{"formula": "rock-salt TaC", "sg": "Fm-3m", "case": "+1.6% biaxial strain in the (001) plane", "xc": "GGA-PBE", "computed electronic band gap [eV]": 0.00}
{"formula": "cubic cobalt monoboride", "sg": "Pm-3m", "xc": "GGA-PBEsol", "computed electronic band gap [eV]": 0.00, "measured": "CoB (Pnma): band gap = 0 eV (a metal, no gap)"}
{"formula": "tetragonal CoGa3", "sg": "P4/mmm", "case": "with the lattice vectors of CoAl3", "xc": "WC", "computed electronic band gap [eV]": 0.00, "measured": "unstrained CoGa3 (tetragonal, P42/mnm): band gap = 0 eV (a metal, no gap)"}
{"formula": "tetragonal K2CdCl4", "sg": "I4/mmm", "xc": "WC", "computed electronic band gap [eV]": 3.13}
{"formula": "trigonal TiAl2", "sg": "P-3m1", "xc": "GGA-PBE", "computed electronic band gap [eV]": 0.00}
{"formula": "tetragonal ZrV2C3", "sg": "I4/mmm", "case": "with the lattice vectors of ZrTa2C3", "xc": "r²SCAN", "computed electronic band gap [eV]": 0.00}
{"formula": "beta-lithium antimonide", "xc": "PBEsol+D3(BJ)", "computed electronic band gap [eV]": 0.76, "measured": "band gap = 1.25 eV (β)"}
{"formula": "InAlN2", "sg": "Pmc21", "case": "on the lattice of GaAlN2", "xc": "HSE06@PBE", "computed electronic band gap [eV]": 3.38, "measured": "Al0.5In0.5N (alloy, wurtzite, P63mc): optical gap = 2.56 eV (film, sputtered on sapphire, degenerate n-type 10^20-10^21 cm-3, Burstein-Moss shifted)"}
{"formula": "2H-silicon carbide", "sg": "P6_3mc", "case": "+2% equibiaxial strain in (0001)", "xc": "PBE0@PBE", "computed electronic band gap [eV]": 3.95, "measured": "unstrained SiC (2H, P63mc): band gap = 3.33 eV"}
{"formula": "LaScO3", "sg": "P-6m2", "case": "on the lattice of LaLuO3", "xc": "r²SCAN", "computed electronic band gap [eV]": 1.95, "measured": "unstrained LaScO3 (Pnma): band gap = 6.0 eV (onset of optical conductivity)"}
{"formula": "GaBAs2", "sg": "P-4m2", "case": "-3.6% uniaxial strain along [110]", "xc": "HSE06", "computed electronic band gap [eV]": 0.68}
{"formula": "cubic cesium strontium chloride", "sg": "Pm-3m", "case": "with the lattice vectors of CsCdCl3", "xc": "HSE06@PBE", "computed electronic band gap [eV]": 7.03}
{"formula": "trigonal Al2BP3", "sg": "P3m1", "xc": "GW (G0W0 from PBE)", "computed electronic band gap [eV]": 1.70}
{"formula": "2H-silicon", "case": "+2% equibiaxial strain in (0001)", "xc": "GW (G0W0 from PBE)", "computed electronic band gap [eV]": 0.92, "measured": "unstrained Si (4-layer polytype, P63/mmc): band gap = 1.2 eV (optical transmission)"}
{"formula": "GaBP2", "sg": "R3m", "case": "+3.6% shear strain between [0001] and [1-100]", "xc": "HSE06@PBE", "computed electronic band gap [eV]": 0.86}
{"formula": "cubic magnesia", "sg": "Fm-3m", "case": "uniaxially strained by +1.6% along [001]", "xc": "LAK", "computed electronic band gap [eV]": 5.82, "measured": "unstrained MgO (rock-salt, Fm-3m): band gap = 7.8 eV (approximate)"}